C20H4B2F10 [P-1], (10-1) surface plane by r2SCAN+rVV10 => surface energy per unit area 0.13 J/m^2
Nb3Fe20B6 [Fm-3m] by DFT-r2SCAN => density 7.77 g/cm3, energy relative to the most stable decomposition products 83 meV per atom, energy of cohesion 5.33 eV atom⁻¹, N(EF) 0.54 per eV per atom
Ti4H9 [I4/mmm] by derived from the RPA on formation and cohesion (on r2SCAN's orbitals) => ΔEf per H atom (RPA) -0.519 eV
ZrFe3Co3Ga6 [P-1] by DFT-r2SCAN (remark: the magnetic order is undecided) => maximum local moment m_max 2.64 Bohr magnetons, μ0M 0.00 T, absolute spin polarisation at the Fermi level 0.00 %, energy of the lowest non-ferromagnetic order relative to the ferromagnetic state -1 meV per magnetic atom
MnRh2O4 [Fd-3m] by the RPA on the spins' coupling (on r2SCAN+U's orbitals) => RPA energy difference ΔE = E(AFM) − E(FM) -7 meV per magnetic atom
Zn4TeSe3 [I-42m], (110) surface plane by DFT-r2SCAN => surface energy per unit area 0.38 J/m^2
zirconium diarsenide [Pnma] by the RPA on formation and cohesion (on r2SCAN's orbitals) (remark: from hcp Zr) => formation energy E_f at the RPA level -0.93 eV atom⁻¹
Pr4FeSn8 [Pmm2] by PBEsol+DMFT at 600 K with a fixed double counting (remark: 4f levels left out) => magnetic-ion character at the poorer band edge in DMFT, set to 0 if gapless or if a wide band determines the gap 0.00 %
perovskite TlCrO3 by DFT-HSE06 => maximum local moment m_max 2.44 Bohr magnetons, μ0M 0.00 T, energy of the lowest non-ferromagnetic order relative to the ferromagnetic state -20 meV per magnetic atom; vs experimental value: ordered moment 2.46 μB (for Cr, at 1.5 K, by neutron diffraction, on a polycrystal)
rock-salt barium oxide [Fm-3m] by DFT-HSE06 => calculated band gap Eg 3.27 eV; vs experimental value: band gap 4.2 eV (single crystal)
LuRuGe [Pnma], (201) surface by DFT-r2SCAN => vacuum work function 3.73 eV
calcite-type magnesium carbonate, (10-14) surface plane by r2SCAN+rVV10 => surface energy per unit area 0.78 J/m^2
B2 PdAl [Pm-3m] by DFT-r2SCAN => density 7.80 g/cm3, energy relative to the most stable decomposition products 35 meV per atom, energy of cohesion 4.74 eV atom⁻¹, N(EF) 0.30 per eV per atom; vs experimental value: density 7.812 g/cm³ (cubic, phase stable above 1128 K, X-ray)
Ta2Cr2C3 [C2/m] by DFT-r2SCAN => K0 221 GPa
wurtzite-stannite copper zinc silicon sulfide by r2SCAN+rVV10 => K0 90 GPa
SiN2 [Pa-3] by DFT-r2SCAN => density 4.26 g/cm3, energy relative to the most stable decomposition products 375 meV per atom, energy of cohesion 5.37 eV atom⁻¹